DFT results

When HfN (Fm-3m) is measured, the volume is 11.53 Å³/atom (diffraction). When WC-type hafnium nitride is calculated with RPBE, the V/N is 12.3 Å³/atom.
Experiment gives LiF (Fm-3m) a volume of 8.17 Å³/atom (diffraction). We ran DFT-r2SCAN on LiF (space group Fm-3m) and found that its V/N is 7.9 Å³/atom.
Experimentally, SrAu5 (P6/mmm) has a volume of 21.10 Å³/atom (diffraction). We ran MS2 on SrAu₅ (space group P6/mmm, #191) and found that its V/N is 20.7 Å³/atom.
We ran DFT-PBEsol on Ag9Sn5 (space group P3m1) and found that its V/N is 20.1 Å³/atom.